Calculated properties

| Crystal | Space group | System | Functional | Remark | Calculated VBM–CBM gap [eV] | measured |
|---|---|---|---|---|---|---|
| Bi2Sb2S3Te3 | Cm, monoclinic | nanosheet, number of layers: 2 | PBE+D3(BJ) | - | 0.46 | - |
| HfWO4 | P21/c | - | PBE | - | 0.00 | - |
| BaLi4N2 | I41/amd, tetragonal | (110) surface, film 4.1 angstroms in thickness | PBE | - | 0.00 | - |
| IrRhAl2 | P4/mmm | (110) surface, 8.4 Å film | PBEsol | - | 0.00 | - |
| Sc3In4GaBAl3N12 | P3, trigonal | - | r2SCAN+D3(BJ)-ATM | - | 1.70 | - |
| Ni2MnGe2 | Cmcm, orthorhombic | (001) surface, film 5.0 angstroms in thickness | PBE | - | 0.00 | - |
| B2 AlPd | Pm-3m, cubic | (110) surface, film 10.9 angstroms in thickness | PBE | - | 0.00 | - |
| titanium (Ti) | - | (0001)-oriented film, thickness of about 9 Å, with substitution of the outermost Ti by Ag | r2SCAN | - | 0.00 | - |
| ScGaO3 | P63/mmc | - | HSE06 | - | 4.70 | - |
| ZnHgSSe | R3m, rhombohedral | (11-20) surface, film 8.3 angstroms in thickness | HSE06 | - | 2.05 | - |
| Ga3AlSc2As6 | P31m, trigonal | - | r2SCANh | - | 1.76 | - |
| cadmium oxide (CdO) | Fm-3m, cubic | - | PBE | - | 0.00 | optical gap = 2.3 eV (direct) |
| α-quartz silica | P3221, trigonal | (0001) surface, film 7.3 angstroms in thickness | PBEsol | - | 3.63 | bulk SiO2 (quartz, P3121): band gap = 9.0 eV (approximate) |
| sodium bismuth fluoride (NaBiF4) | R-3m, rhombohedral | (11-20) surface, film 8.0 angstroms in thickness | HSE06@PBE | - | 5.82 | - |
| InGaN2 | Cm | (010) surface, 6.7 Å film | PBE0@PBE | - | 2.50 | In0.5Ga0.5N (alloy, wurtzite, P63mc): band gap = 1.75 eV (film, 295 K, optical absorption) |
| Ga2In6Te3Se5 | Pm, monoclinic | - | LDA | doubtful: the gap is so narrow that the bands may be crossed or inverted | 0.10 | - |
| YTeF | P4/nmm | - | PBE0@PBE | - | 1.92 | - |
| beta-silicon nitride | P63/m, hexagonal | - | r2SCAN+D3(BJ) | - | 5.02 | Si3N4 (amorphous): band gap = 5.0 eV (stoichiometric) |
| Ga4As3Sb | Pmm2 | - | HSE03 | - | 0.75 | GaAs0.75Sb0.25 (alloy, F-43m): band gap = 1.08 eV (film, 300 K, photoemission) |
| berndtite (tin disulfide) | P-3m1, trigonal | - | optB86b-vdW | - | 1.15 | band gap = 2.2 eV (298 K, direct) |
| rubidium hexafluoroarsenate (RbAsF6) | R-3, rhombohedral | (11-20) surface, film 7.8 angstroms in thickness | HSE03 | - | 7.25 | - |
| SnSSe | P3m1, trigonal | nanosheet, number of layers: 3 | PBE+D3(BJ) | - | 0.72 | SnSSe (alloy, P-3m1): band gap = 1.59 eV (nanostructure, diffuse reflectance) |
| FeHfSe | F-43m, cubic | (110) surface, film 6.1 angstroms in thickness | PBEsol | doubtful | 0.00 | - |
| ZrTiNTe2 | R3m, rhombohedral | nanosheet, number of layers: 2 | optB88-vdW | - | 0.00 | - |
| Tl2PbGeTe2 | R3m, rhombohedral | - | LDA | - | 0.00 | - |
| Pb2SeTe | Pmc21 | (010) surface, 15.0 Å film | PBEsol | - | 0.25 | bulk PbSe0.5Te0.5 (alloy, Fm-3m): band gap = 0.3 eV (300 K, optical gap) |
| hexagonal graphite (carbon) | - | nanosheet, number of layers: 2 | HSE06 | - | 0.00 | C (P63/mmc): band gap = 0.0 eV (film, 1 layer, electrical transport in field-effect transistors) |
| GeSi5 | Imm2, orthorhombic | (100) surface, hydrogen-terminated film, 7.7 Å thick | HSEsol | - | 1.84 | - |
| CdI2-type ferrous chloride | - | nanosheet, number of layers: 2 | LDA (VWN) | - | 0.00 | - |
| dititanium oxide (Ti2O) | - | (10-10)-oriented film, thickness of about 10 Å, with substitution of the outermost Ti by Ag | PW91 | - | 0.00 | - |
| Ge2N2O | Cmc21, orthorhombic | (010) surface, film 8.8 angstroms in thickness | HSE06@PBE | - | 2.79 | - |
| Al3B2P5 | Imm2, orthorhombic | (100) surface, film 3.6 angstroms in thickness | HSE06@PBE | - | 2.18 | - |